Computed values

LuTaO4 (P2/c) / MACE-MPA-0 (machine-learned potential) / atomic volume: 13 Å³/atom; vs measured: volume 11.92 Å³/atom (diffraction)